Computed values

Crystal & Space group & System & Theory & Remark & Result & expt. \\
\hline
P4 Si2 Sr3 & C2/c & at the lattice parameters of Sr$_{3}$Si$_{2}$As$_{4}$ & PBEsol & - & hole effective mass (harmonic mean over directions) 1.496 m₀ & - \\
Al1 C2 Ta3 & P6$_{3}$/mmc & - & PBE & - & volume per atom 13.4 Å3/atom & volume = 13.32 Å³/atom (293 K, diffraction) \\
Mo1 N3 W2 & Amm2 & biaxial ε$_{∥}$ = +1%, (001) plane & r2SCAN & doubtful & strain energy per atom 4.938 meV atom⁻¹ & - \\
Ni3SnBi & P-6m2 & - & r2SCAN+rVV10 & doubtful: it includes the strain energy of another functional's geometry & ΔE$_{f}$ 0.05 eV atom⁻¹ & - \\